Computed values

PBEsol run on Gd2 In1 in P63/mmc finished: density = 8.608 g/cm³, mean distance to the nearest neighbour = 3.173 Å, lattice constant a = 5.357 Å, lattice constant c = 6.664 Å, mean distance from the Gd site to its first shell of neighbours = 3.434 Å; vs experiment: a = 5.413, c = 6.756 Å (diffraction)
HSE06 run on As4 Cu1 Zr2 in P-4m2, (001) plane strained biaxially by -1.5% finished: volume = 18.2 Å³/atom
HSE06 run on ordered Mg0.25Hg0.75S0.75Te0.25 in Pmn21 finished: calculated band gap = 1.16 eV
PBEsol run on C3 Ge1 Si4 in P-43m (remark: doubtful) finished: electron-phonon coupling constant λ = 0.215, electrons' mean free path at 300 K = 14.35 nm